orthorhombic TiSi2O6 [C222], ordered, space group C222, 33% unlike pairs / DFT (PBE) (remark: doubtful: it includes the strain energy of another functional's geometry) / heat of formation -2.75 eV atom⁻¹
hexagonal VSiC2 [P63mc] / PET-OMat-S (machine-learned potential) / lowest q = 0 optical phonon frequency ν_opt (minus sign if imaginary) 99.03 cm^-1
monoclinic Bi2Sb4Se2Te7 [Cm] / PET-MAD-S 1.6+D3(BJ) (machine-learned potential) / heat of formation -0.22 eV atom⁻¹
Ge3Si3N8 [Cc], +3% biaxial strain in the (010) plane, other dimensions held / r2SCAN+D3(BJ)-ATM / theoretical E_g 3.05 eV
LiCu2CrF7 [C2/c] / DFT (r2SCAN) / max. atomic spin moment m_s 2.890 μ_B
fcc titanium / AM05 / C44 63.22 GPa / orientationally averaged unscreened plasma frequency 5.998 eV / ρ_0λ averaged over transport directions 5.303 10⁻¹⁶ Ω m² / ν_VRH 0.368 / longitudinal wave speed c_L in a polycrystal 5.878 km s⁻¹ / transverse wave speed c_T in a polycrystalline solid 2.688 km s⁻¹ [measured: Ti (P63/mmc): plasma energy 2.52 eV (Drude fit by eye to infrared optical constants), longitudinal speed of sound 6.07 km/s (polycrystal, 295 K), transverse speed of sound 3000 m/s (mean value); Ti (alpha, hcp, P63/mmc): Poisson's ratio 0.33 (commercially pure)]
orthorhombic ScTaB2 [Pmn21], +0.75% equibiaxial strain in (010) / DFT (LDA) / N(E) within ~0.2 eV of E_F 0.524 states/eV per atom
hexagonal Pt2Ge [P63/mmc] / DFT (PBE) / N(E) within ~0.2 eV of E_F 0.536 states/eV per atom
W3Ag [P2/m] / DFT (PBE) / heat of formation 0.47 eV atom⁻¹
Mg4SnS3Te2 [I4mm] / SevenNet-l3i5 (machine-learned potential) / volume 23.0 Å³/atom
rhombohedral PbSnTe2 [R-3m] / PET-OMat-S (machine-learned potential) / volume 34.2 Å³/atom
tetragonal CsPbHBr2 [P4/mmm] / SevenNet-l3i5 (machine-learned potential) / heat of formation -0.95 eV atom⁻¹
ScGaN2 [R-3m], on the lattice of ScInN2 / DFT (PBE) / C11 239.2 GPa / C12 57.54 GPa / C13 3.74 GPa / C33 278.0 GPa / C44 15.17 GPa
Tl2Pb2FeO6 [I4/mmm] / PBE+rVV10L+U / N(E) within ~0.4 eV of E_F 0.338 states/eV per atom / spin polarization ratio near the Fermi energy 12.78 % / max. atomic spin moment m_s 3.648 μ_B
orthorhombic Co3Pd [Imm2], -3.6% equibiaxial strain in (010) / MEAM (force field) / strain energy 55.26 meV/atom / mean biaxial stress (tension positive) -21.93 GPa
hexagonal SiSn [P63mc] / DFT (LDA) / VRH shear modulus G 40.25 GPa / Young's modulus E in the Hill approximation 100.2 GPa / C11 125.7 GPa / C12 40.84 GPa / C13 28.21 GPa / C33 144.5 GPa
rhombohedral CoAl2B6 [R-3m] / DFT (r2SCAN) / N(E) within ~0.2 eV of E_F 0.203 states/eV per atom / spin polarization ratio near the Fermi energy -35.03 % / max. atomic spin moment m_s 1.907 μ_B
cubic perovskite barium lead oxide / PET-OMat-S (machine-learned potential) / VRH shear modulus G 62.13 GPa / Young's modulus E in the Hill approximation 154.6 GPa / C11 201.4 GPa / C12 50.26 GPa / C44 54.50 GPa / ν_VRH 0.244
orthorhombic KBeN [Cmce] / PBE+D4 (remark: doubtful) / harmonic mean of the directional hole effective masses 1.144 m_e
rhombohedral Mg2SbBr [R-3m] / DFT (r2SCAN) / density 3.894 g/cm^3 / avg. NN distance r_NN 2.909 angstrom / unit-cell edge length a 4.295 angstrom / unit-cell parameter c 20.04 angstrom / Mg-site bond length averaged over the 6 nearest neighbours 3.002 angstrom
tetragonal tungstia [P4/nmm] / r2SCAN+rVV10 / heat of formation -2.27 eV atom⁻¹ [measured: WO3 (P21/c): formation enthalpy -195.7 kcal/mol (298 K)]
Mn2RuCoGe2 [P-6m2] / DFT (PBEsol) / volume 12.5 Å³/atom
2H-moly disulfide [P63/mmc], under 1 GPa / rev-vdW-DF2 / theoretical E_g 0.77 eV
rhombohedral MgGa5P4 [R3m] / GFN1-xTB (tight binding) (remark: without LO-TO splitting) / ω_max(Γ) 327 cm^-1
GeSc2Te4, two-dimensional crystal / DFT (r2SCAN) / ionization potential 5.63 eV
trigonal Ga6Al2P7As [P3m1], +0.75% equibiaxial strain in (0001) / rSCAN / theoretical lowest direct band-gap energy E_dir 1.601 eV
Re2SeTe3 [P3m1] / rev-vdW-DF2 / volume 24.4 Å³/atom
rhombohedral AlB5N6 [R32], uniaxial [11-20] strain of +1.6%, laterally clamped / PBE+D3(BJ) (remark: doubtful) / m_e* 1.02 m_e
tetragonal Sr2ZrSnO6 [P4mm] / DFT (PBEsol) / relative energy vs. the Pmm2 polymorph 0.11 meV/atom
orthorhombic ditantalum pentoxide [Pmmn] / DFT (PBEsol) / harmonic mean of the directional hole effective masses 2.172 m_e
orthorhombic ScGe2TaO6 [Amm2] / DFT (PBE) / harmonic mean of the directional hole effective masses 0.842 m_e
RbMnTe2 [I-4m2], -1.5% biaxial strain in the (001) plane / DFT (PBEsol) / unit-cell edge length a 4.255 angstrom / unit-cell parameter c 14.57 angstrom / density 4.981 g/cm^3 / avg. NN distance r_NN 2.870 angstrom / shortest bond length from Te to its first coordination sphere 2.592 angstrom / first-shell Te bond distance (max.) 2.592 angstrom [measured: unstrained RbMnTe2 (I-4m2): a = 4.539, c = 15.055 Å (single crystal, single-crystal X-ray diffraction)]